Simulation summary

HSE06 gives Al₃Ga₃S₆Se₂Te (space group Cm, no. 8) a distance from tellurium to the closest atom in its first coordination shell of 2.512 Å and a longest Te bond length in the first coordination shell of 2.522 Å.
As measured, unstrained SeO2 (P42/mbc) has a refractive index of 1.76 (at 589 nm). DSH predicts that selenium dioxide (space group Pmc2₁, no. 26) ((010)-plane biaxial strain: -1%) has an E_onset (α = 10 μm⁻¹) of 6.917 eV, a reflectivity at 589 nm of 9.984 %, a refractive index n (λ = 589 nm) of 1.924, a k (589 nm) of 0.000, a refractive index n (λ = 193 nm) of 2.489 and a k (193 nm) of 0.000.
PET-OMat-S (machine-learned potential) predicts that Ag₂Al₂CoCuTi₂ (space group P4̄m2, no. 115) (remark: without LO-TO splitting) has an ω_max(Γ) of 288 cm^-1.
rev-vdW-DF2 predicts that MoS₈Sn₃ (space group P3m1, no. 156) has an E_f of -0.51 eV/atom.
PBEsol gives Ag₅Mn₃ (space group P2/m, no. 10) a volume of 15.7 Å³ per atom.
Experimentally, Pt3V (phase not stated) at ambient pressure has an ordered moment of 1 μB (for V, 1.7 K, atomically ordered). r2SCAN predicts that Pt₃V (space group Pm3̄m, no. 221) (at 1.5 GPa) has a density of electronic states g(E) within roughly 0.2 eV on either side of the Fermi level of 0.911 states/eV per atom, a spin polarization near the Fermi level of 59.65 % and a maximum local spin moment of 1.610 Bohr magnetons.
OFR2 gives Hf5C4Se (space group R-3m) a density of electronic states g(E) within roughly 0.2 eV on either side of the Fermi level of 0.410 states/eV per atom.
PBEsol predicts that Br₄CuNa₂ (space group Cmmm, no. 65) has a density of electronic states g(E) within roughly 0.2 eV on either side of the Fermi level of 0.580 states/eV per atom, a spin polarization near the Fermi level of -89.73 % and a maximum local spin moment of 0.467 Bohr magnetons.
SevenNet-0 (machine-learned potential) predicts that BaO₇Sn₂Zr (space group C2, no. 5) has a lowest optical phonon frequency at Γ (imaginary shown as negative) of 36.94 cm^-1.
PBEsol gives NaAu3HfTe4 (space group P-43m) (+2.4% biaxial strain in the (001) plane) a calculated lowest direct bandgap of 0.726 eV.
PET-OMat-S (machine-learned potential) gives Al₂B₂Cr₃ (space group Cmmm, no. 65) ((001)-plane biaxial strain: +1%) (remark: not the ground state) an E_strain of 2.489 meV/atom and an avg. in-plane stress (+ = tension) of 3.573 GPa.
LDA gives S₂Se₅TeZr₄ (space group P3m1, no. 156) (biaxially strained by +1.5% in the (0001) plane, cell otherwise fixed) (remark: doubtful) a density of electronic states g(E) within roughly 0.4 eV on either side of the Fermi level of 0.268 states/eV per atom.
HLE17 gives BiGe₂NbO₆ (space group R3, no. 146) (in the Sn₂BiNbO₆ lattice) (remark: doubtful) an electron band mass of 4.23 m_0.
PBEsol gives CdGa₄P₄Se (space group Cm, no. 8) (remark: doubtful: it relaxed to a cell whose proportions differ from the given one's by over 8%) an E_f of -0.40 eV/atom.
PBEsol+DMFT gives AuFe₄Mo (space group F4̄3m, no. 216) (biaxially strained by +2% in the (001) plane, cell otherwise fixed) a long-time d-shell moment in the paramagnet (maximum over sites) of 1.262 Bohr magnetons, a max. instantaneous d moment of 2.135 Bohr magnetons and an effective mass enhancement of 2.954.
r2SCAN predicts that beta-CuPd has a single-crystal elastic constant C44 of 97.96 GPa and a Poisson's ratio from the Hill-averaged bulk and shear moduli of 0.371.
HSE06 predicts that MgO₈Pd₄ (space group R3̄m, no. 166) ([112̄0], [11̄00] shear strain component = +1.2%) has an E_strain of -76.84 meV/atom and a σ_shear of -4.930 GPa.
r2SCAN predicts that Cd5HgO6 (space group C2/m) (+1.6% biaxial strain in the (001) plane) has a density of electronic states g(E) within roughly 0.4 eV on either side of the Fermi level of 0.255 states/eV per atom, an E_strain of 3.973 meV/atom and an avg. in-plane stress (+ = tension) of 3.022 GPa.
HISS predicts that LaN₄Sm₃ (space group Pm3̄m, no. 221) (under uniaxial strain of -3.6% in the [110] direction, other dimensions fixed) has a maximum local spin moment of 4.942 Bohr magnetons.
r2SCAN gives FeNi₄Pt (space group Cmmm, no. 65) (biaxially strained by +4.5% in the (100) plane, cell otherwise fixed) a net magnetization of 1.13 Bohr magnetons per atom.
DD-r²SCANH gives C6H6F8O6 (space group C2/c) (at 2 GPa) a calculated E_g of 9.47 eV.
PBEsol gives Cd₂Hg₂STe₃ (space group P1, no. 1) (remark: doubtful: it relaxed to a cell whose proportions differ from the given one's by over 8%; without LO-TO splitting) an ω_max(Γ) of 259 cm^-1.
r2SCAN predicts that Ge₃SSe₄Sn₂ (space group R3m, no. 160) (biaxially strained by +2.4% in the (101̄0) plane, cell otherwise fixed) has an E_strain of 6.149 meV/atom and an avg. in-plane stress (+ = tension) of 1.678 GPa.
WC predicts that Ir₂NpSi₂ (space group P4/nmm, no. 129) (uniaxially strained by +2.25% along [001]) (remark: not the ground state) has a density of electronic states g(E) within roughly 0.2 eV on either side of the Fermi level of 1.854 states/eV per atom, a spin polarization near the Fermi level of 74.19 % and a maximum local spin moment of 3.316 Bohr magnetons.
r²SCAN+D3(BJ) predicts that AgCu₃Zn₄ (space group P4/mmm, no. 123) (uniaxially strained by -1.5% along [001]) has a density of electronic states g(E) within roughly 0.2 eV on either side of the Fermi level of 0.226 states/eV per atom.
rev-vdW-DF2 predicts that AlB₂N₃ (space group C2/m, no. 12) (remark: doubtful) has an electron band mass of 0.67 m_0.
HSE06 predicts that FeGe₄La₂ (space group Amm2, no. 38) has a net magnetization of 0.41 Bohr magnetons per atom.
When FePt (P4/mmm) is measured, the formation enthalpy is -46 kJ/mol (high-temperature direct synthesis calorimetry). RPA@PBEsol gives FePt (space group R-3m) (remark: doubtful: it includes the strain energy of another functional's geometry) an E_f of -0.24 eV/atom.
PBEsol gives Pt₅Si (space group P6̄2m, no. 189) an E_f of -0.17 eV/atom.
DD-r²SCANH predicts that C7H4BrNO (space group P21) has a calculated lowest direct bandgap of 5.097 eV.
MS1 predicts that Ta5Hf2 (space group I4/mmm) (on the lattice of Ta5Nb2) has a density of electronic states g(E) within roughly 0.2 eV on either side of the Fermi level of 1.374 states/eV per atom.
HSE06+BSE gives LaNaO₆Zr₂ (space group R3, no. 146) (remark: doubtful) a binding energy E_b of the lowest-energy direct exciton of 0.663 eV, an excitation energy of the lowest-lying bright excitonic state of 4.985 eV and a n(589 nm) with excitonic effects of 2.177.